Simulation summary

Al5 Ga1 P6 in P-4m2, #115, at 4 GPa | PBEsol (remark: without LO-TO splitting) | highest Γ-point phonon frequency 499 1/cm
magnesium acetylide in P4_2/mnm, #136, +1% biaxial strain in the (001) plane, other dimensions held | PBEsol (remark: without LO-TO splitting) | highest Γ-point phonon frequency 1915 1/cm
Au2 Cu3 in R-3m, #166 | MACE-MPA-0 (machine-learned potential) (remark: without LO-TO splitting) | highest Γ-point phonon frequency 271 1/cm
ordered Sn0.6Si0.4 in Imm2, #44 | PBEsol (remark: without LO-TO splitting) | highest Γ-point phonon frequency 376 1/cm
Ge1 La2 Ni3 in R-3m, #166 | r2SCAN (remark: without LO-TO splitting) | highest Γ-point phonon frequency 191 1/cm
ordered Y3Al0.5Ga0.5N in Fm-3m, #225, +6.75% shear strain between [110] and [001] | PET-OMat-S (machine-learned potential) (remark: without LO-TO splitting) | highest Γ-point phonon frequency 428 1/cm
Mg1 O5 Si1 Ti1 in Cc, #9 | PBEsol (remark: without LO-TO splitting) | highest Γ-point phonon frequency 984 1/cm
Mo3 Nb1 in Fm-3m, #225 | PBEsol (remark: without LO-TO splitting) | highest Γ-point phonon frequency 249 1/cm
Ir1 Pt1 Sn4 in P4/mmm, #123, -1.6% biaxial strain in the (001) plane | PET-OMat-S (machine-learned potential) (remark: without LO-TO splitting) | highest Γ-point phonon frequency 170 1/cm
kawazulite (Bi2Te2Se), +3% uniaxial strain along [1-100] | rVV10 (remark: without LO-TO splitting) | highest Γ-point phonon frequency 138 1/cm [measured: unstrained Bi2Te2Se (R-3m): highest zone-centre phonon 154.7 cm⁻¹ (4 K, Raman scattering)]
Cu1 Nb1 Sn1 in P6_3/mmc, #194 | PET-OMAD-S (machine-learned potential) (remark: without LO-TO splitting) | highest Γ-point phonon frequency 216 1/cm
vanadium diselenide in R-3m, #166 | rVV10 (remark: without LO-TO splitting) | highest Γ-point phonon frequency 315 1/cm
ScPbO2Cl in I4mm | SevenNet-l3i5 (machine-learned potential) (remark: without LO-TO splitting) | highest Γ-point phonon frequency 494 1/cm
Ag1 Pd2 Sr2 in Immm, #71 | HSE06 (remark: without LO-TO splitting) | highest Γ-point phonon frequency 148 1/cm
Hf4 Pd1 Pt1 in P4/mmm, #123 | LDA (remark: without LO-TO splitting) | highest Γ-point phonon frequency 177 1/cm
Bi1 La3 Se3 in C2/m, #12 | SevenNet-l3i5+D3(BJ) (machine-learned potential) (remark: without LO-TO splitting) | highest Γ-point phonon frequency 178 1/cm
ordered Cs0.25K0.25Rb0.5LiTe in I4mm, #107, +1.5% biaxial strain in the (001) plane | r2SCAN (remark: without LO-TO splitting) | highest Γ-point phonon frequency 312 1/cm
NaCl-type cesium fluoride | PBEsol (remark: without LO-TO splitting) | highest Γ-point phonon frequency 118 1/cm [measured: CsF (Fm-3m): highest zone-centre phonon 127 cm⁻¹ (film, far-infrared transmission)]
ordered GaP0.8Sb0.2 in I-4m2, #119 | HSE06 (remark: without LO-TO splitting) | highest Γ-point phonon frequency 379 1/cm
Br1 O4 P3 in P4/mmm, #123 | PBEsol (remark: without LO-TO splitting) | highest Γ-point phonon frequency 587 1/cm
Au1 K1 Se2 in P4/mbm, #127, -3% biaxial strain in the (100) plane, other dimensions held | BEEF-vdW (remark: without LO-TO splitting) | highest Γ-point phonon frequency 216 1/cm [measured: unstrained Au1 K1 Se2 (P4/mbm): highest zone-centre phonon 231 cm⁻¹ (far-infrared absorption)]
IrAlCu6 in P4/mmm | PET-MAD-S 1.6 (machine-learned potential) (remark: without LO-TO splitting) | highest Γ-point phonon frequency 291 1/cm
ordered In0.25Ga0.75Sb0.25As0.75 in Amm2, #38, at 1 GPa | r2SCAN (remark: without LO-TO splitting) | highest Γ-point phonon frequency 256 1/cm
Mg4 O1 Te3 in P-43m, #215 | rVV10 (remark: without LO-TO splitting) | highest Γ-point phonon frequency 371 1/cm
Al1 As1 Ga2 Sb2 in I-4m2, #119 | PBEsol (remark: without LO-TO splitting) | highest Γ-point phonon frequency 265 1/cm
tetradymite (Bi2Te2S), +2.25% shear strain between [1-100] and [0001] | rVV10 (remark: without LO-TO splitting) | highest Γ-point phonon frequency 184 1/cm
Pb1 S2 Zn1 in Pmn2_1, #31, at 4 GPa | rVV10 (remark: without LO-TO splitting) | highest Γ-point phonon frequency 335 1/cm
Au1 Cl5 Fr2 in P4/mmm, #123, on the lattice of Fr2CuCl5 | r2SCAN (remark: without LO-TO splitting) | highest Γ-point phonon frequency 280 1/cm
Cs2SrF4 in I4/mmm, at 2 GPa | PET-MAD-S 1.6 (machine-learned potential) (remark: without LO-TO splitting) | highest Γ-point phonon frequency 411 1/cm
Ga1 Si1 Ti1 in Cmcm, #63, +1.6% uniaxial strain along [010], other dimensions held | r2SCAN (remark: without LO-TO splitting) | highest Γ-point phonon frequency 400 1/cm
Mg2Al3GaO8 in Cm | PBEsol (remark: without LO-TO splitting) | highest Γ-point phonon frequency 770 1/cm
Sc3 Sn1 Zn2 in P4/mmm, #123 | SevenNet-0 (machine-learned potential) (remark: without LO-TO splitting) | highest Γ-point phonon frequency 178 1/cm